compound	symmetry	case	method	remark	result	lab value
ZrS2 (zirconium disulfide)	R-3m, rhombohedral	-	r2SCAN+D3(BJ)	-	cell volume per atom 23.2 A^3/atom	-
BaAlAu2Ga	I-4m2, tetragonal	-	LDA	-	DOS within ~0.2 eV of E_F 0.582 states/eV per atom	-
AlNbO4 (aluminum niobate)	I4_1md, tetragonal	+0.75% shear strain between [001] and [100]	MACE-MPA-0 (machine-learned potential)	without LO-TO splitting	highest phonon wavenumber at q = 0 (without LO–TO splitting) 809 cm^-1	-
stannite copper cadmium tin selenide	-	+3% uniaxial strain along [001]	optB86b-vdW	-	calculated E_gap 0.00 eV	unstrained Cu2CdSnSe4 (I-42m): band gap = 0.9 eV
BaCu2GeS3Se	P1	+2% biaxial strain in the (100) plane	r²SCAN	-	energy relative to the unstrained structure 4.702 meV atom⁻¹; ⟨σ_∥⟩ (tension positive) 1.599 GPa	-
Cs2RbTlCl4	I4/mmm	-	r²SCAN	-	electron effective mass m* 0.75 mₑ	-
MgCdSi2P4	I-4	-	PET-MAD-S 1.6 (machine-learned potential)	-	cell volume per atom 21.1 A^3/atom	-
YNiGe	P4/nmm, tetragonal	-	HSE06	-	calculated E_gap 0.00 eV	-
Pt2AgGa2	P-3m1, trigonal	-	PET-OMat-S (machine-learned potential)	-	K_0 124 GPa	-
Na2LiIrBr6	P-3m1, trigonal	-	HSE06	-	electron effective mass m* 0.90 mₑ	-
CaMgLa2	Fm-3m, cubic	-	r²SCAN	-	cell volume per atom 35.0 A^3/atom	-
MoPdNi2Ge2	P4mm, tetragonal	-1.5% uniaxial strain along [001], other dimensions held	SevenNet-l3i5 (machine-learned potential)	-	minimum optical phonon frequency ω_min at the Γ point (imaginary modes negative) 82.62 cm^-1	-
W2AuPd3	Pmm2, orthorhombic	+0.8% uniaxial strain along [001]	LDA	-	DOS within ~0.2 eV of E_F 0.536 states/eV per atom	-
BeZnTe2	R3m	+2.4% biaxial strain in the (0001) plane	r²SCAN	-	relative change in the (0001) interplanar spacing -1.124 %	-
Hf2VN3	Immm, orthorhombic	-	HSE06	-	total magnetic moment per atom 0.36 μ_B/atom	-
Na2Mg2PSb	P4mm, tetragonal	-	GW (G0W0 from HSE06)	-	calculated E_gap 1.95 eV	-
SrCa2NAs	P4/mmm, tetragonal	-	HSE12	-	calculated min. direct gap 1.337 eV	-
MoRuRhSi	I4/mmm, tetragonal	-	PET-OMat-S (machine-learned potential)	doubtful: the cell and its end members may not have kept one structure	mixing enthalpy with respect to P4/mmm MoRu2Si and P4/mmm MoRh2Si -25.28 meV atom⁻¹	-
Sn2AsPS6	R3	-	mBEEF	doubtful	electron effective mass m* 0.51 mₑ	-
CoNi2Si6	P-3m1	-	HSE06	-	DOS within ~0.2 eV of E_F 0.121 states/eV per atom	-
B19 MoPt	-	-	r2SCAN+SOC	-	cell volume per atom 15.1 A^3/atom	-
LiLu2RuO6	P21/c	-2.4% uniaxial strain along [010]	r2SCAN-L	-	maximum local spin moment 1.966 Bohr magnetons	-
MnP-type NiSi	Pnma	-	r²SCAN	-	cell parameter a 5.136 Å; b lattice parameter 3.323 Å; cell length c 5.579 Å; volumetric mass density 6.054 g cm⁻³; average nearest-neighbor distance 2.264 Å; shortest Ni–X distance (X in the first shell) 2.264 Å	a = 5.18, b = 3.34, c = 5.62 Å (diffraction, on the paper's own axes), density = 5.86 g/cm³ (B31 (MnP type))
Fe2Rh6Al3Ga	I4mm, tetragonal	-	PBEsol	-	total magnetic moment per atom 0.69 μ_B/atom	-
W2Cr3Si	Amm2, orthorhombic	-	r²SCAN	-	volumetric mass density 11.75 g cm⁻³; average nearest-neighbor distance 2.517 Å; cell parameter a 4.194 Å; b lattice parameter 4.183 Å; cell length c 8.893 Å; avg. NN distance at the Si site (14 neighbors) 2.740 Å	-
ordered GaTe0.5Se0.5	P-6m2, hexagonal	-	r2SCAN+D3(BJ)	-	electron effective mass m* 0.13 mₑ	-
HfSeTe	P3m1, trigonal	-	mBEEF	-	DOS within ~0.2 eV of E_F 0.186 states/eV per atom	-
LaIn	Cmcm	-	PBEsol	-	E_form -0.47 eV per atom	-
ordered Zn0.5Cd0.5Se	Cm, monoclinic	-	r2SCAN+SOC	-	cell volume per atom 25.7 A^3/atom	-
Ba3CaBiTe2Br	Immm, orthorhombic	-	PBEsol	doubtful: the cell and its end members may not have kept one structure	mixing enthalpy with respect to I4/mmm Ba4BiTe2Br and I4/mmm Ca4BiTe2Br 34.70 meV atom⁻¹	-
BaSrAlGa3O8	P3, trigonal	-	r²SCAN	doubtful	hole conductivity effective mass (directional harmonic mean) 2.192 mₑ	-
LaZrPd2Ge2	P-3m1, trigonal	on the lattice of LaZrNi2Ge2	optPBE-vdW	-	DOS within ~0.2 eV of E_F 0.505 states/eV per atom	-